compound  space group  method  remark  average volume per atom [A^3/atom]  lab value
MnRuBi2P2  Pm, No. 6  PBEsol  doubtful: it relaxed to a cell whose proportions differ from the given one's by over 8%  18.2  -
TaNb2Mo3  P2/m  r2SCAN  -  16.7  -
TbPd2Sn  Fm-3m, No. 225  PBEsol  -  18.8  volume 19.10 Å³/atom (diffraction)
GaSn2Bi  I-42d, No. 122  PBEsol  -  33.3  -
B12SbP  R3m  PBEsol  -  9.5  -
CaPtCuGa2  P4/nmm, No. 129  PET-OMat-S (machine-learned potential)  -  18.8  -
Zr3AlO  Cmcm, No. 63  HSE12s  -  17.0  -
Ba6Al3InO12  Amm2  PBEsol  -  15.1  -
FrCdI3  C2/m, No. 12  r2SCAN  -  49.8  -
SrRhO6I  P312  r2SCAN  -  14.0  -
Ba2HfO4  I4/mmm, No. 139  MACE-MPA-0 (machine-learned potential)  -  17.2  -
CuNiO2  C2/m  r2SCAN  doubtful  9.5  -